Computed values

According to DFT-PBE, a two-dimensional crystal of CdPTe3 (#148) (2L) has a computed smallest direct gap of 0.626 eV. According to HSE06@PBE, the (11-20) surface of YSeH (P-6m2) (3.8 Å film) has a computed smallest direct gap of 1.987 eV. At the DFT-HSE06 level, the (010) surface of Ge2Sb2Te5 (Cm) (6.1 Å film) shows a computed smallest direct gap of 0.990 eV. As measured, bulk Ge2Sb2Te5 (alloy, P-3m1) has an optical gap of 0.57 eV (optical measurement). At the HSE06@PBE level, the tetragonal germanium(IV) oxide (100) surface (d_slab = 4.4 Å) shows a computed smallest direct gap of 4.472 eV. In the lab, bulk GeO2 (rutile, P42/mnm) shows a band gap of 4.68 eV. At the HSE06@PBE level, the (001) surface of alpha-cristobalite SiO2 (P41212) (5.3 Å film) shows a computed smallest direct gap of 5.242 eV. As measured, bulk SiO2 (P42/mnm) has an optical gap of 8.75 eV (single crystal, 290 K, optical absorption threshold). According to HSE06@PBE, the GeSiO4 (001) surface (#14) (d_slab = 7.1 Å) has a computed smallest direct gap of 4.865 eV. At the DFT-PBEsol level, the GaAlB2N4 (11-20) surface (#156) (d_slab = 5.7 Å) shows a computed smallest direct gap of 2.082 eV. At the HSE06@PBE level, a (001)-cut slab of ZrO2 (zirconium(IV) oxide) (~8 Å thick, outermost Zr replaced by Hf) shows a computed smallest direct gap of 5.109 eV. According to rev-vdW-DF2, the InAlPAs (11-20) surface (#156) (d_slab = 10.3 Å) has a computed smallest direct gap of 1.210 eV. At the DFT-PBE level, rock salt lithium chloride (#225) shows a computed smallest direct gap of 6.455 eV. When it is measured, the band gap is 9.4 eV (rock salt, mostly low-temperature values). At the r2SCAN+D4 level, a two-dimensional crystal of CdCl2 (cadmium dichloride) (#166) (2L) shows a computed smallest direct gap of 4.475 eV. Measurements on bulk CdCl2 (R-3m) find a band gap of 6.4 eV (single crystal, near-normal-incidence reflectance). According to HSE06@PBE, the (11-20) surface of wurtzite GaP (P63mc) (7.6 Å film) has a computed smallest direct gap of 2.569 eV. Experiment gives GaP (P63mc) a band gap of 2.19 eV (nanostructure, film, 10 K, photoluminescence excitation). According to HSEsol, the CdHgSeTe (11-20) surface (#160) (d_slab = 4.5 Å) has a computed smallest direct gap of 2.342 eV. According to WC, the cubic cesium hexaiodozirconate (111) surface (d_slab = 13.3 Å) has a computed smallest direct gap of 1.826 eV. At the DFT-r2SCAN level, chalcopyrite copper indium selenide (remark: doubtful: the gap is so narrow that the bands may be crossed or inverted) shows a computed smallest direct gap of 0.030 eV. In the lab, it shows a band gap of 1.04 eV (chalcopyrite, single crystal, 300 K, spectroscopic ellipsometry). At the HSE06@PBE level, a (001)-cut slab of GaN (gallium mononitride) (~8 Å thick, outermost Ga replaced by Al) shows a computed smallest direct gap of 3.679 eV. According to DFT-PBEsol, the hexagonal lanthanum sesquioxide (0001) surface (#164) (d_slab = 6.0 Å) has a computed smallest direct gap of 4.057 eV. In the lab, La2O3 (C-form, Ia-3) shows an optical gap of 5.6 eV (film, onset of strong absorption, UV absorption edge). According to DFT (LDA), the rock salt lithium bromide (001) surface (d_slab = 13.5 Å) has a computed smallest direct gap of 4.947 eV. Experiment gives bulk LiBr (Fm-3m) a band gap of 7.6 eV. According to HSE06@PBE, chalcopyrite silver indium ditelluride has a computed smallest direct gap of 0.855 eV. Experimentally, AgInTe2 (I-42d) has a smallest direct gap of 1.12 eV (300 K, absorption). At the HSE06@PBE level, a two-dimensional crystal of HfZrO3Te (#25) (2L) shows a computed smallest direct gap of 1.665 eV. At the DFT (LDA) level, CdI2-type magnesium diiodide (#164) shows a computed smallest direct gap of 3.774 eV. At the DFT-HSE06 level, the AlBN2 (010) surface (#26) (d_slab = 20.1 Å) shows a computed smallest direct gap of 3.365 eV. According to DFT-r2SCAN, the (10-10) surface of 4H-ZnSe (P63mc) (10.3 Å film) has a computed smallest direct gap of 1.917 eV. As measured, bulk ZnSe (cubic, F-43m) has a band gap of 2.67 eV (300 K). According to HSE06@PBE, the Cd2ZnS2Se (11-20) surface (#156) (d_slab = 8.3 Å) has a computed smallest direct gap of 2.570 eV.